{"compound": "GaAlPAs", "space_group": "Pmm2", "method": "evGW@r2SCAN", "calculated smallest direct gap [eV]": 2.355}
{"compound": "Mg3Nb6O11", "space_group": "P-3m1", "system": "+1.5% biaxial strain in the (10-10) plane", "method": "PET-OMat-S (machine-learned potential)", "energy relative to the unstrained cell [meV/atom]": 5.430, "mean in-plane stress, positive in tension [GPa]": 4.646}
{"compound": "HfZrS3Te", "space_group": "P3m1", "method": "r2SCAN+rVV10", "density [g/cm³]": 5.516, "mean distance to the nearest neighbour [Å]": 2.608, "lattice constant a [Å]": 3.719, "lattice constant c [Å]": 12.41, "mean distance from the Zr site to its 3 nearest neighbours [Å]": 2.534}
{"compound": "CeNiSi", "space_group": "I41md", "method": "DFT (PBEsol)", "bulk modulus [GPa]": 116}
{"compound": "BaRu2SnO6", "space_group": "P4/mmm", "method": "r2SCAN meta-GGA", "net moment [μB/atom]": 0.4}
{"compound": "PbCd3S4", "space_group": "Cc", "method": "PET-OMAD-S+D3(BJ) (machine-learned potential)", "volume [Å³/atom]": 24}
{"compound": "CaYSe2", "space_group": "P63/mmc", "method": "WC", "remark": "doubtful: it includes the strain energy of another functional's geometry", "energy relative to the R-3m structure [meV/atom]": 48.04}
{"compound": "CaBi2ZrO6", "space_group": "R3", "method": "DFT (PBEsol)", "median energy of the optical transitions [eV]": 5.952}
{"compound": "CsBrF2", "space_group": "R-3m", "method": "MGGAC", "calculated smallest direct gap [eV]": 4.484}
{"compound": "Ti2Si", "space_group": "I4/mcm", "system": "in the unit cell of V2Si", "method": "v2-sregTM", "calculated band gap [eV]": 0.0}
{"compound": "Ge6H18F2N2Pd", "space_group": "C2/m", "method": "r2SCAN+rVV10+SOC", "calculated smallest direct gap [eV]": 2.548}
{"compound": "BeCdZnSe3", "space_group": "Imm2", "method": "r2SCAN meta-GGA", "volume [Å³/atom]": 23}
{"compound": "Sr2Os4GeP3", "space_group": "Amm2", "method": "vdW-DF3-opt2", "volume [Å³/atom]": 18}
{"compound": "Y2Ni3", "space_group": "Cmce", "system": "in the unit cell of Sc2Ni3", "method": "HSE06 hybrid DFT", "elastic Debye temperature [K]": 324.6}
{"compound": "SrZrSbAsO8", "space_group": "Cm", "method": "HSE06 hybrid DFT", "lattice constant a [Å]": 8.662, "lattice constant b [Å]": 5.793, "lattice constant c [Å]": 7.616, "density [g/cm³]": 4.376, "mean distance to the nearest neighbour [Å]": 1.847, "β of the conventional cell [°]": 90.78}
{"compound": "TaCrIr6", "space_group": "P4/mmm", "method": "DFT-LDA", "remark": "without LO-TO splitting", "top optical phonon [cm-1]": 219}
{"compound": "AgCdSbS4", "space_group": "I-4", "method": "DFT (PBEsol)", "lowest optical phonon at the zone centre (negative if imaginary) [cm⁻¹]": 43.66}
{"compound": "Hf2PtNi", "space_group": "P21/m", "method": "PET-OMat-S (machine-learned potential)", "volume [Å³/atom]": 18}
{"compound": "Ba2Cu6In", "space_group": "P-3m1", "method": "WC", "density of states within about 0.2 eV of the Fermi level [states/eV per atom]": 0.505}
{"compound": "GeTeF6", "space_group": "R-3", "system": "pressure: 5 GPa", "method": "mTASK", "mean electron mass [m_e]": 0.84}
{"compound": "Na2CaGe", "space_group": "Fm-3m", "method": "r2SCAN meta-GGA", "density [g/cm³]": 2.776, "mean distance to the nearest neighbour [Å]": 3.135, "lattice constant a [Å]": 7.241, "mean distance from the Na site to its 8 nearest neighbours [Å]": 3.135}
{"compound": "HfV3CN2", "space_group": "Imm2", "system": "in the unit cell of HfNb3CN2", "method": "DFT (PBEsol)", "calculated band gap [eV]": 0.0}
{"compound": "YAu4Ag2", "space_group": "I4/mmm", "system": "under biaxial strain of -1% in the (001) plane", "method": "vdW-DF2", "density of states within about 0.2 eV of the Fermi level [states/eV per atom]": 0.487}
{"compound": "silver aluminum sulfide", "space_group": "R-3m", "method": "v2-sregTM", "hole mass (harmonic mean over directions) [m_e]": 0.688}
{"compound": "C15H10O2", "space_group": "P-1", "system": "pressure: 3 GPa", "observed": "C15H10O2 (P-1): a = 3.89, b = 9.384, c = 14.852 Å (single crystal, 296 K, single-crystal X-ray diffraction, on the paper's own axes)", "method": "HSE06+D3", "lattice constant a [Å]": 3.540, "lattice constant b [Å]": 9.014, "lattice constant c [Å]": 14.29, "density [g/cm³]": 1.675, "mean distance to the nearest neighbour [Å]": 1.145, "shortest distance from C to its first shell of neighbours [Å]": 1.076}
{"compound": "hexachlorobenzene (C6Cl6)", "method": "r2SCAN+D3(BJ)", "remark": "doubtful", "hole mass (harmonic mean over directions) [m_e]": 1.871}
{"compound": "Sr2ZnAg4Ga3", "space_group": "P-4m2", "method": "DFT (PBEsol)", "reflectance at 589 nm [%]": 75.69, "refractive index at 589 nm": 1.214, "extinction coefficient at 589 nm": 3.881, "refractive index at 193 nm": 0.914, "extinction coefficient at 193 nm": 1.683}
{"compound": "yttrium ruthenate", "space_group": "Fd-3m", "system": "under biaxial strain of -3% in the (001) plane", "method": "r2SCAN meta-GGA", "density [g/cm³]": 6.444, "mean distance to the nearest neighbour [Å]": 2.036, "shortest distance from O to its first shell of neighbours [Å]": 1.978, "longest distance from O to its first shell of neighbours [Å]": 2.177, "strain normal to the (001) plane [%]": 2.683}
{"compound": "SbO2IF8", "space_group": "P21/c", "system": "pressure: 4 GPa", "method": "rVV10", "lowest optical phonon at the zone centre (negative if imaginary) [cm⁻¹]": 57.87}
{"compound": "Mg2ScVO6", "space_group": "R3", "method": "TM", "remark": "doubtful", "hole mass (harmonic mean over directions) [m_e]": 3.344}
{"compound": "Ba3HfTi2O9", "space_group": "Amm2", "system": "-2.25% (010) biaxial strain, out-of-plane dimension fixed", "method": "HSE06 hybrid DFT", "calculated band gap [eV]": 3.9}
{"compound": "CrNi3", "space_group": "Pmmm", "system": "under biaxial strain of +1.5% in the (001) plane", "method": "DFT (PBEsol)", "longest distance from Ni to its first shell of neighbours [Å]": 2.489, "strain normal to the (001) plane [%]": -1.013}